DFT results

Ge3Si (R3m) / Tersoff (force field) / cell volume per atom: 22 Å³/atom
Ni3PtGe4 (Pmc21, #26) / WC / cell volume per atom: 14 Å³/atom
MoV2HfN4 (P2/m, #10), -0.8% biaxial strain in the (001) plane / SevenNet-l3i5 (machine-learned potential) / energy relative to the unstrained structure: 1.771 meV per atom / average in-plane normal stress (+ tensile, − compressive): -3.721 GPa
B5P3N2 (R3m, #160) / r²SCAN / electron band mass: 0.43 mₑ
Cs3BiSbI9 (P3m1) / GGA-PBEsol / computed min. direct gap: 1.543 eV
ZnCuS2 (Pmc21, #26), -2.25% uniaxial strain along [100], other dimensions held / PBE+D3 / density of states N(E) averaged over approximately EF ± 0.2 eV: 0.622 states/eV per atom
HfSe2, freestanding sheet / GGA-PBEsol / IP: 5.5 eV
InYBa2Se5 (Cmc21, #36), +4.5% biaxial strain in the (001) plane, other dimensions held / r²SCAN / electron band mass: 0.26 mₑ
Ir3TiO8 (C2/m, #12) / r²SCAN+rVV10 / density of states N(E) averaged over approximately EF ± 0.4 eV: 0.406 states/eV per atom
LiBe2SiGe (P4/nmm), -0.5% biaxial strain in the (001) plane / LDA / cell volume per atom: 13 Å³/atom
TiHf5N6 (P4/mmm, #123), +2% uniaxial strain along [100] / GGA-PBEsol / cell volume per atom: 11 Å³/atom
TaPb2FeS6 (Fm-3m, #225) / GGA-PBE / cell volume per atom: 22 Å³/atom
PtF2 (P42/mnm) / GGA-PBEsol (remark: doubtful: the cells may be in different spin or electronic states, so their differences needn't come from the stated change) / density of states N(E) averaged over approximately EF ± 0.2 eV: 0.699 states/eV per atom
CuPt-ordered Ga2AsSb, at 1.5 GPa / GGA-PBEsol / cell volume per atom: 25 Å³/atom
rhombohedral TiBaO3 (R3m, #160), -2% uniaxial strain along [0001] / MACE-MPA-0 (machine-learned potential) / cell volume per atom: 13 Å³/atom; vs experiment: unstrained TiBaO3 (R3m): volume 12.84 Å³/atom (diffraction)
AlInO3 (R32, #155) / SevenNet-l3i5 (machine-learned potential) (remark: without LO-TO splitting) / ω_max(Γ): 672 cm-1
ReSSe (P-6m2, #187) / LDA / cell volume per atom: 18 Å³/atom
Mg2CdZnO4 (P3m1), +3.6% biaxial strain in the (11-20) plane / GGA-PBE / lowest zone-center optical phonon frequency (negative if imaginary): 52.91 cm-1
Sc2Ge2Te5 (P-3m1, #164), +3% uniaxial strain along [1-100] / PBEsol0 (remark: doubtful: it includes the strain energy of another functional's geometry) / energy relative to the unstrained structure: 9.266 meV per atom
SnSi3CGe3 (R3m, #160) / PET-OMat-S (machine-learned potential) / cell volume per atom: 20 Å³/atom
LuY3Si6N8O6 (Cm, #8) / MACE-MPA-0 (machine-learned potential) / lowest zone-center optical phonon frequency (negative if imaginary): 64.04 cm-1
Zr3Si3N8 (R3, #146) / GGA-PBE / static dielectric constant ε0: 23
Sb2Te3, freestanding sheet, -1% biaxial strain in its plane / PBE+D3(BJ) / EA: 4.0 eV
3C-AlN, +2% biaxial strain in the (111) plane / PW91 (remark: without LO-TO splitting) / ω_max(Γ): 624 cm-1; vs experiment: AlN (F-43m): highest zone-centre phonon 646 cm⁻¹ (film, infrared spectroscopic ellipsometry)